DFT results

chalcopyrite AgGaS2 (space group I-42d), +1.6% biaxial strain in the (110) plane, other dimensions held
functional: DFT-r2SCAN
harmonic average of the effective mass of holes over crystal directions: 0.529 m0
half-trace of the in-plane stress tensor (compression negative): 2.307 GPa

ZnCdMnNbO6 (space group P1), spins alternating (010) planes
functional: DFT-HSE06
calculated energy band gap: 2.72 eV

monoclinic MnGe₃SSe₃ (space group Cm, No. 8)
functional: DFT-PBEsol
remark: not the ground state
net spin moment: 0.62 μB per atom

cubic tantalum monophosphide (space group Fm-3m, No. 225)
functional: optB88-vdW
compression modulus: 181 GPa
lab value: TaP (I41md): bulk modulus = 225 GPa (synchrotron XRD in a diamond anvil cell)

monoclinic Nb₂MoSe₆ (space group C2/m, No. 12)
functional: r²SCAN+D3(BJ)
cell length a: 16.33 angstrom
b lattice parameter: 3.441 angstrom
unit cell dimension c: 7.490 angstrom
density: 6.386 g/cm³
mean nearest-neighbour distance: 2.534 angstrom
conventional-cell β: 110.9 degrees

tetragonal zirconium orthogermanate (space group P4/nbm, No. 125), -1% (001) biaxial strain
functional: r²SCAN+D3(BJ)
strain energy E_s: 3.005 meV per atom
half-trace of the in-plane stress tensor (compression negative): -4.767 GPa

MnAg3 (space group P4/mmm), +3.6% shear strain between [110] and [001]
functional: AM05
density of states N(E) averaged over approximately E_F ± 0.4 eV: 0.584 states/eV per atom
maximum site-projected spin moment: 4.184 μ_B

monoclinic Ca₂N₂S (space group C2/c, No. 15)
functional: DFT (LDA)
volume: 16.1 A^3/atom

monoclinic WSTe (space group Cm, No. 8)
functional: r²SCAN+rVV10
cell length a: 27.91 angstrom
b lattice parameter: 3.345 angstrom
unit cell dimension c: 5.769 angstrom
density: 8.642 g/cm³
mean nearest-neighbour distance: 2.511 angstrom
conventional-cell β: 101.4 degrees

tetragonal Pb₂CuO₂ClBr (space group I4mm, No. 107)
functional: DFT-r2SCAN
formation enthalpy: -1.12 eV per atom

cubic Mg₆GeO₈ (space group Fm-3m, No. 225)
functional: DFT-PBEsol
lowest q = 0 optical phonon frequency ν_opt (minus sign if imaginary): 206.6 cm-1

hexagonal Ga₄Se₃S (space group P6₃mc, No. 186), uniaxially strained by -2.4% along [1-100]
functional: r²SCAN+D3(BJ)
cell length a: 3.651 angstrom
density: 4.859 g/cm³
mean nearest-neighbour distance: 2.405 angstrom
min. Se–1NN distance: 2.425 angstrom
maximum first-shell bond length around selenium: 2.440 angstrom
strain averaged over the two transverse directions: 0.510 %

hexagonal Ti₂AlN (space group P6₃/mmc, No. 194), -0.75% (11-20) biaxial strain
functional: DFT-r2SCAN
volume: 12.9 A^3/atom

ε-Cu₃Sn (space group Pmmn, No. 59)
functional: DFT-HSE06
volume: 14.4 A^3/atom
lab value: volume = 14.05 Å³/atom (diffraction)

rhombohedral Mg₃Pt₂Sn₂ (space group R-3m, No. 166)
functional: DFT (LDA)
density of states N(E) averaged over approximately E_F ± 0.2 eV: 0.277 states/eV per atom

demicheleite-(Cl) (bismuth thiochloride)
functional: rev-vdW-DF2
calculated minimum direct energy gap: 1.826 eV
lab value: band gap = 1.89 eV (SbSI type)

Bi2Sb2S3 (space group R-3m)
functional: r²SCAN+D3(BJ)
calculated energy band gap: 0.00 eV

AuCu I
functional: DFT-r2SCAN
volume: 14.8 A^3/atom
lab value: volume = 14.39 Å³/atom (diffraction)

hexagonal dinickel germanide (space group P-62m, No. 189), -2% (0001) biaxial strain
functional: DFT-PBEsol
density of states N(E) averaged over approximately E_F ± 0.2 eV: 0.357 states/eV per atom
strain energy E_s: 5.336 meV per atom
half-trace of the in-plane stress tensor (compression negative): -3.159 GPa

orthorhombic K₃NbO₂SeS (space group Cmm2, No. 35)
functional: DFT-HSE06
calculated energy band gap: 3.92 eV

orthorhombic Freon 12 (space group Fdd2, No. 43), under an applied pressure of 4 GPa
functional: rev-vdW-DF2
calculated minimum direct energy gap: 5.283 eV

orthorhombic K₃NaAg₂SbBi (space group Imm2, No. 44)
functional: PET-OMat-S (machine-learned potential)
compression modulus: 17 GPa

trigonal HfZrSnO₆ (space group P3m1, No. 156)
functional: MACE-MPA-0 (machine-learned potential)
volume: 11.2 A^3/atom

orthorhombic MnSi₆ (space group Cmcm, No. 63), same cell size and shape as MnAl₆
functional: DFT-r2SCAN
density of states N(E) averaged over approximately E_F ± 0.4 eV: 0.460 states/eV per atom
spin polarisation near the Fermi level: 2.75 %
maximum site-projected spin moment: 2.787 μ_B